1. Zn<sub>3</sub>AsCl<sub>2</sub>I (space group Pm): PBEsol average volume per atom 26.7 Å3/atom
2. AgPt<sub>3</sub>Ca<sub>2</sub> (space group R-3m): r2SCAN+SOC average volume per atom 19.2 Å3/atom
3. Au<sub>4</sub>Pd<sub>2</sub>Sr (space group I4/mmm): r2SCAN average volume per atom 19.2 Å3/atom
4. RhNiF<sub>6</sub> (space group R-3), ε<sub>biax</sub> = +1.2% in the (0001) plane: PET-OMat-S (machine-learned potential) average volume per atom 12.8 Å3/atom
5. CdGe<sub>4</sub>Te<sub>5</sub> (space group I4/mmm): HSE06 average volume per atom 26.8 Å3/atom
6. AlGaN<sub>2</sub> (space group R-3m): PET-OMAD-S (machine-learned potential) average volume per atom 8.9 Å3/atom
7. Ru2SiP (space group P4/mmm): vdW-DF2 average volume per atom 13.8 Å3/atom
8. LiO2Cl (space group Cmcm), at 2 GPa: rVV10 average volume per atom 12.9 Å3/atom; vs experimental value: LiO2Cl (P42/ncm) at ambient pressure: volume 14.35 Å³/atom (293 K, diffraction)
9. CaSrBa<sub>2</sub>O<sub>4</sub> (space group P2/m): r2SCAN+D3(BJ) average volume per atom 18.0 Å3/atom
10. Al<sub>2</sub>InP<sub>2</sub>As (space group I-4m2): PBEsol average volume per atom 22.8 Å3/atom
11. Hf<sub>4</sub>CF<sub>3</sub> (space group Pm-3m): SevenNet-l3i5 (machine-learned potential) average volume per atom 13.0 Å3/atom
12. AlGaB<sub>3</sub>N<sub>5</sub> (space group R3m), ε<sub>biax</sub> = -0.75% in the (0001) plane: HSE06 average volume per atom 7.7 Å3/atom
13. TaTi<sub>3</sub>C (space group Pm-3m): HSE06 average volume per atom 14.9 Å3/atom
14. Sr<sub>2</sub>ZnSbBi (space group Cmc2<sub>1</sub>): r2SCAN average volume per atom 33.0 Å3/atom
15. Sn<sub>2</sub>PtTi<sub>6</sub> (space group P-62m): MACE-MPA-0 (machine-learned potential) average volume per atom 18.0 Å3/atom
16. TaNb3Ni2 (space group Fmm2): BEEF-vdW average volume per atom 15.8 Å3/atom
17. Y4Te3 (space group R-3m): PET-OMAD-S (machine-learned potential) average volume per atom 29.3 Å3/atom
18. Pt<sub>2</sub>TaS<sub>5</sub>Te (space group Cm): BEEF-vdW average volume per atom 22.6 Å3/atom
19. ZrTi2N (space group C2/m): HISS average volume per atom 14.9 Å3/atom
20. WTa<sub>5</sub> (space group P-3m1), at 16 gigapascals: HSE06 average volume per atom 16.6 Å3/atom
21. Al<sub>3</sub>ZnSc<sub>2</sub> (space group R-3m): r2SCAN average volume per atom 17.6 Å3/atom
22. Rb2SeBr4 (space group I4/mmm): SG4 average volume per atom 38.7 Å3/atom
23. AlZnMg (space group I4mm): HSE06 average volume per atom 17.6 Å3/atom
24. Mo<sub>2</sub>VTiO<sub>6</sub> (space group R3), ε<sub>biax</sub> = +2.4% in the (0001) plane: r2SCAN+D3(BJ)-ATM (remark: doubtful: the cells may be in different spin or electronic states, so their differences needn't come from the stated change) average volume per atom 10.7 Å3/atom
25. r-BN (space group R3m), [11-20] axis strained uniaxially by -1%: LDA average volume per atom 8.6 Å3/atom; vs experimental value: unstrained BN (F-43m): volume 5.91 Å³/atom (diffraction)
26. MgZn3S4 (space group P-4m2): PBEsol average volume per atom 20.0 Å3/atom
27. AlSb (space group P4<sub>2</sub>/mnm): PBEsol average volume per atom 30.9 Å3/atom; vs experimental value: AlSb (F-43m): volume 28.86 Å³/atom (diffraction)
28. CdZn<sub>2</sub>BeSeTe<sub>3</sub> (space group Pm): HSE06 average volume per atom 27.2 Å3/atom
29. AlZr<sub>4</sub>Sc (space group Cmmm): r2SCAN average volume per atom 22.0 Å3/atom
30. NiCoZr<sub>2</sub> (space group P2<sub>1</sub>/m), ε<sub>biax</sub> = -1% in the (001) plane: MACE-MPA-0 (machine-learned potential) average volume per atom 16.5 Å3/atom
31. tetragonal In₂GaAlP₄ (space group P4̄m2): PBEsol average volume per atom 22.7 Å3/atom
32. In<sub>4</sub>SiGe<sub>3</sub>O<sub>14</sub> (space group P1): r2SCAN+D3(BJ) (remark: doubtful: the cell isn't fully relaxed) average volume per atom 12.5 Å3/atom